First-principles data

1. ZnGeSi2N4 [I-4]: GGA-PBEsol density of states within about 0.2 eV of the Fermi energy 0.084 states/eV per atom
2. α-quartz SiO2 [P3221]: GGA-PBE heat of formation -2.8 eV atom⁻¹; vs measured: formation enthalpy = -910.94 kJ/mol (alpha, 298 K)
3. monoclinic VNbHf₂N₄ [C2/m, monoclinic], +0.8% uniaxial strain along [010]: GGA-PBEsol density of states within about 0.2 eV of the Fermi energy 0.398 states/eV per atom, near-EF spin polarization -2.69 %, highest spin moment of any atom 0.459 μ_B, energy difference ΔE with respect to the unstrained lattice 0.755 meV per atom, axial stress under uniaxial loading (tensile positive) 2.875 GPa
4. Ir2Pd2AlAs [P4mm]: LAK heat of formation -0.4 eV atom⁻¹
5. RbLuPI [R3m], at 4 GPa: GGA-PBE average volume per atom 30 Å3/atom
6. tetragonal GeSc₂Se₂Te₂ [I4̄m2, tetragonal]: DFT-LDA calculated Eg 0.0 eV
7. HgS [P63mc], -0.5% biaxial strain in the (10-10) plane: GGA-PBEsol average volume per atom 25 Å3/atom; vs measured: unstrained HgS (F-43m): volume = 25.05 Å³/atom (diffraction)
8. monoclinic Sn₃HfS₈ [C2/m, monoclinic], +1.5% biaxial strain in the (100) plane, other dimensions held: r2SCAN+D3(BJ) mean nearest-neighbor separation 2.569 Å, shortest S nearest-neighbour distance 2.554 Å, d_max from S to its first coordination shell 2.603 Å
9. monoclinic V₂TiHfN₄ [P2/m, monoclinic]: GFN1-xTB (tight binding) (remark: doubtful: it relaxed to a cell whose proportions differ from the given one's by over 8%) frequency of the lowest Γ-point optical mode (negative values denote imaginary frequencies) 103.8 cm⁻¹
10. cubic ordered Si₀.₁₂₅Ge₀.₈₇₅ [P4̄3m, cubic], -1% biaxial strain in the (001) plane: MS2 average volume per atom 22 Å3/atom
11. SnTiS₄, nanosheet: r²SCAN ionization potential 6.7 eV
12. Ga2GeSiO7 [Cm]: GGA-PBEsol average volume per atom 11 Å3/atom
13. GaB5N6 [P-62m], -2.4% biaxial strain in the (11-20) plane: SevenNet-0+D3(BJ) (machine-learned potential) energy difference ΔE with respect to the unstrained lattice 9.617 meV per atom, average in-plane stress (tensile positive) -6.386 GPa
14. tetragonal TaVO₄ [P4̄m2, tetragonal]: SevenNet-l3i5 (machine-learned potential) (remark: without LO-TO splitting) highest-frequency Γ mode without LO–TO splitting 634 cm⁻¹
15. PtSnS₂Se₂, nanosheet, +2.4% biaxial strain in its plane: GGA-PBE (remark: doubtful: the result may have an error that comes from the set-up or the analysis) me* 0.53 m_e
16. orthorhombic Y₂NBr₃ [Ibam, orthorhombic], at 4.5 GPa: GGA-PBEsol me* 0.98 m_e
17. YIn3N4 [Cmmm]: HSE calculated Eg 0.6 eV
18. rhombohedral GeSi₁₁ [R3, rhombohedral]: r²SCAN directional harmonic mean hole mass ⟨1/mh*⟩⁻¹ 0.250 m_e, G_VRH 67.11 GPa, VRH Young's modulus 162.9 GPa, C11 195.6 GPa, C12 51.49 GPa
19. orthorhombic GaIn₂Sb₃ [Imm2, orthorhombic]: GGA-PBEsol (remark: doubtful) Debye temperature (elastic) 205.6 K
20. tetragonal InNaTe₂ [I4/mcm, tetragonal], at 1 GPa: r²SCAN a-axis length 8.247 Å, lattice constant c 7.182 Å, crystallographic density Dx 5.344 g/cm3, mean nearest-neighbor separation 2.988 Å, shortest Na nearest-neighbour distance 3.505 Å, d_max from Na to its first coordination shell 3.591 Å; vs measured: InNaTe2 (I4/mcm) at ambient pressure: a = 8.33, c = 7.27 Å (diffraction)
21. Ge3Si3N8 [Pm], -2% biaxial strain in the (001) plane: PET-MAD-S 1.6+D3(BJ) (machine-learned potential) energy difference ΔE with respect to the unstrained lattice 12.27 meV per atom, average in-plane stress (tensile positive) -8.915 GPa
22. monoclinic ZnCd₃SSe₃ [Pm, monoclinic]: GGA-PBE calculated Eg^dir 0.661 eV
23. orthorhombic H₂Hg₂SiO₅ [Imm2, orthorhombic]: HSE06@PBE calculated Eg^dir 2.684 eV
24. monoclinic Ti₅HfC₃N₃ [Cm, monoclinic], +3.6% biaxial strain in the (100) plane: GGA-PBEsol density of states within about 0.4 eV of the Fermi energy 0.317 states/eV per atom, energy difference ΔE with respect to the unstrained lattice 46.57 meV per atom, average in-plane stress (tensile positive) 18.93 GPa
25. Al2O3 [R-3], -4.5% biaxial strain in the (0001) plane, other dimensions held: GGA-PBE total (electronic + ionic) dielectric constant 8; vs measured: unstrained Al2O3 (phase not stated): static permittivity = 9.9 (at 10 GHz)
26. Li2TaNbO6 [C2], +3.6% uniaxial strain along [010]: GGA-PBEsol calculated Eg^dir 3.778 eV
27. hexagonal MnHfGe [P6̄2m, hexagonal], +1.5% uniaxial strain along [0001], other dimensions held: GGA-PBEsol density of states within about 0.2 eV of the Fermi energy 0.801 states/eV per atom, near-EF spin polarization -11.84 %, highest spin moment of any atom 2.321 μ_B, energy difference ΔE with respect to the unstrained lattice 1.935 meV per atom, axial stress under uniaxial loading (tensile positive) 3.111 GPa
28. trigonal Zn₄Hg₂Se₃Te₃ [P3m1, trigonal]: GGA-PBEsol (remark: doubtful) G_VRH 17.90 GPa, VRH Young's modulus 48.11 GPa, C11 71.77 GPa, C12 42.67 GPa, C13 33.71 GPa, C33 100.9 GPa
29. KTaO3 [Pm-3m], started as R3c: r2SCAN+rVV10 (remark: doubtful: it includes the strain energy of another functional's geometry) energy difference ΔE with respect to the Pnma phase -308.2 meV per atom
30. tetragonal CoFe₆Mn [P4/mmm, tetragonal], P4/mmm order with 0% unlike pairs: GGA-PBE average volume per atom 11 Å3/atom
31. rock-salt ScP [Fm-3m]: GGA-PBEsol ν_VRH 0.237, polycrystalline longitudinal sound velocity 7.477 km s⁻¹, polycrystalline transverse sound velocity 4.391 km s⁻¹, Debye temperature (elastic) 551.9 K
32. orthorhombic AlGaInSb₃ [Imm2, orthorhombic], -2% biaxial strain in the (100) plane: PET-OMat-S (machine-learned potential) frequency of the lowest Γ-point optical mode (negative values denote imaginary frequencies) 42.29 cm⁻¹